When orthorhombic distrontium stannate (Sr2SnO4) (#64) (-3% biaxial strain in the (100) plane, other dimensions held) is calculated with DD-RSH-CAM, the theoretical electronic band gap is 6.91 eV. Measurements on unstrained Sr2SnO4 (Cmce) find an optical gap of 4.6 eV (roughly, at an unstated temperature, by optical absorption).
We ran DD-PBE0 on KC (P-62m) and found that its theoretical electronic band gap is 6.87 eV.